First-principles data

SrMgAsI (R-3m, No. 166)
functional: rVV10
calculated direct gap Eg,dir: 1.962 eV

indium antimonide (Cmcm, No. 63), biaxial ε∥ = +2.4%, (010) plane
functional: SevenNet-0 (machine-learned potential)
remark: doubtful
strain energy: 6.667 meV/atom
direction-averaged in-plane stress σip (positive for tension): 1.424 GPa

LaYTl₂S₄ (P2/m, No. 10), biaxial ε∥ = +1.6%, (001) plane
functional: DFT-r2SCAN
static εr: 25

Pb4MgS5 (R-3m), on the lattice of Pb4CdS5
functional: DFT-HSE06
remark: without LO-TO splitting
highest phonon wavenumber at q = 0 (without LO–TO splitting): 280 cm-1

1T-hafnium disulfide, +3.6% uniaxial strain parallel to [1-100]
functional: rev-vdW-DF2
calculated bandgap energy: 0.9 eV
experiment: HfS2 (P-3m1): band gap = 2.06 eV (an indirect gap, at 20 K, by optical transmittance and thermoreflectance, on a single crystal)

SnSi2 (I-4m2), at 6 GPa
functional: LMBJ
calculated direct gap Eg,dir: 0.683 eV

Rb₂HgSe (Fm-3m, No. 225)
functional: vdW-DF2
lowest optical phonon frequency at Γ (imaginary shown as negative): 58.43 cm-1

HfNbSi2C4 (P3m1), -0.75% biaxial strain in the (0001) plane
functional: PBEsol+DMFT
largest long-lived d-shell local moment in the paramagnetic state: 0.073 μB
max. d-shell μ_inst: 1.613 μB
QP mass enhancement: 1.032

Ca2Sn2SiP (P4mm)
functional: PET-MAD-S 1.6 (machine-learned potential)
remark: without LO-TO splitting
highest phonon wavenumber at q = 0 (without LO–TO splitting): 339 cm-1

Ti₂Cd (I4/mmm, No. 139)
functional: PET-OMat-S (machine-learned potential)
remark: without LO-TO splitting
highest phonon wavenumber at q = 0 (without LO–TO splitting): 276 cm-1

CuAgGe₂N₂O₂ (Pm, No. 6)
functional: MACE-MPA-0 (machine-learned potential)
cell volume per atom: 15 A^3/atom

Ti2Rh (I4/mmm), +0.5% biaxial strain in the (100) plane
functional: SCAN+rVV10
N(E) within ~0.2 eV of EF: 0.423 states/eV per atom
average vF: 4.320 10⁵ m/s
strain energy: 0.965 meV/atom
direction-averaged in-plane stress σip (positive for tension): 1.753 GPa

In₄Al₃Sb₇ (R3m, No. 160)
functional: DFT-HSE06
formation energy per atom: -0.2 eV per atom

HfSnO₄ (Cmmm, No. 65), biaxial ε∥ = -4.5%, (001) plane
functional: GLLB-SC
calculated direct gap Eg,dir: 5.393 eV

InGa₃As₂Sb₂ (Amm2, No. 38)
functional: PET-MAD-S 1.6 (machine-learned potential)
cell volume per atom: 27 A^3/atom

Cd2SnO4 (Pbam), +2.4% biaxial strain in the (100) plane
functional: DFT-r2SCAN
cell volume per atom: 13 A^3/atom
experiment: unstrained Cd2SnO4 (Pbam): volume = 12.51 Å³/atom (diffraction)

CdZn2HgSeTe3 (Cm), +2% biaxial strain in the (001) plane
functional: r²SCAN+D3(BJ)
cell volume per atom: 30 A^3/atom

NbZr₅C₆ (P-3m1, No. 164)
functional: DFT-r2SCAN
lowest optical phonon frequency at Γ (imaginary shown as negative): 91.58 cm-1

ScNb2Mn3 (P4/mmm), at 4 GPa
functional: DFT-HSE06
remark: doubtful: the cells may be in different spin or electronic states, so their differences needn't come from the stated change
cell volume per atom: 18 A^3/atom

LuNbS₄ (C2/c, No. 15)
functional: SevenNet-0 (machine-learned potential)
remark: without LO-TO splitting
highest phonon wavenumber at q = 0 (without LO–TO splitting): 426 cm-1

NaLaHf2O6 (R3)
functional: DFT-HSE06
lowest optical phonon frequency at Γ (imaginary shown as negative): 90.26 cm-1

Zr₂N₂O (I4/mmm, No. 139)
functional: WC
formation energy per atom: -2.4 eV per atom

Rn (P63/mmc), at 3 GPa
functional: PET-MAD-S 1.6+D3(BJ) (machine-learned potential)
lowest optical phonon frequency at Γ (imaginary shown as negative): 32.79 cm-1

W₃Mo (Immm, No. 71)
functional: DFT-PBEsol
resistivity ρ at 300 K: 5 micro-ohm cm